DFT (LDA) run on YSc2N3 (I4/mmm), +1.6% biaxial strain in the (001) plane finished: calculated band-gap energy = 0.00 eV
vdW-DF2 run on Mo2SeTe3 (P3m1, #156), -2% uniaxial strain parallel to [0001] finished: calculated band-gap energy = 0.34 eV
DFT (PBEsol) run on HfSnC2O8 (I-4m2, #119), 1.5 GPa finished: calculated band-gap energy = 3.15 eV
HSE06@PBE run on Cd4S2SeTe (Cm, #8), (001) biaxial strain, ε∥ = -3%, ε⊥ = 0 finished: calculated band-gap energy = 1.24 eV
PBE0@PBE run on Ba2ZrPbO6 (Fm-3m, #225), (111) biaxial strain, ε = +0.75% finished: calculated band-gap energy = 4.52 eV
DFT (PBEsol) run on NaLaHf2O6 (Amm2, #38), initial space group Cm finished: calculated band-gap energy = 3.69 eV
DFT (r2SCAN) run on Co3Pd (Pmm2, #25) finished: calculated band-gap energy = 0.00 eV
vdW-DF-cx run on β-GaSe (P63/mmc), +1.6% biaxial strain in the (0001) plane finished: calculated band-gap energy = 0.43 eV [experiment: unstrained GaSe (P63/mmc): band gap = 2.0 eV]
GW (G0W0@LDA) run on Cu4OS (P-43m, #215), uniaxial ε_[111] = +2%, ε⊥ = 0 finished: calculated band-gap energy = 1.82 eV
HSEsol run on Pb2HfTiO6 (I4/m, #87) finished: calculated band-gap energy = 3.43 eV
DFT (LDA) run on vacancy-ordered double perovskite cesium tellurium chloride, -1% uniaxial strain parallel to [110] finished: calculated band-gap energy = 2.19 eV [experiment: unstrained Cs2TeCl6 (Fm-3m): optical gap = 3.15 eV (powder, 300 K, UV-vis absorption)]
SCAN run on FeCoZnSi (F-43m), at 9 GPa finished: calculated band-gap energy = 0.00 eV